According to HSE06, Fr2TeAt6 [Fm-3m] has a computed smallest direct gap of 1.50 eV.
At the HSE06 level, CsRbPa<sub>2</sub>S<sub>6</sub> [No. 11] shows a computed smallest direct gap of 2.78 eV.
At the HSE06 level, BiAlBr<sub>6</sub> [No. 2] shows a computed smallest direct gap of 3.64 eV.
According to r2SCAN+U, Rb<sub>2</sub>TiVCl<sub>6</sub> [No. 164] has a computed smallest direct gap of 2.03 eV.
According to HSE06, CaGe<sub>2</sub>Cl<sub>4</sub> [No. 164] has a computed smallest direct gap of 1.19 eV.
At the r²SCAN level, VBN<sub>2</sub> [No. 160] shows a computed smallest direct gap of 0.93 eV.
According to r2SCANh, Cu2MgSiS4 [Pmn21] has a computed smallest direct gap of 2.97 eV, a theoretical density of 3.42 g/cm^3 and a ΔE vs. competing phases of -18 meV per atom. As measured, Cu2MgSiS4 (Pmn21) has a band gap of 3.2 eV (powder, UV/Vis/NIR diffuse reflectance) and a density of 3.392 g/cm³ (orthorhombic, from X-ray cell).
At the r2SCAN+rVV10 level, Y<sub>7</sub>Te<sub>8</sub>I<sub>5</sub> [No. 44] shows a computed smallest direct gap of 1.01 eV.
According to r²SCAN, CuNpO<sub>4</sub> [No. 14] has a computed smallest direct gap of 1.22 eV.
At the HSE06 level, strontium diiodide [No. 62] shows a computed smallest direct gap of 4.70 eV.
According to r²SCAN, Rb<sub>2</sub>SnO<sub>2</sub> [No. 19] has a computed smallest direct gap of 2.55 eV.
At the r2SCAN+U level, Cs<sub>3</sub>NiO<sub>2</sub>(O<sub>2</sub>)<sub>2</sub> [No. 2] shows a computed smallest direct gap of 0.62 eV.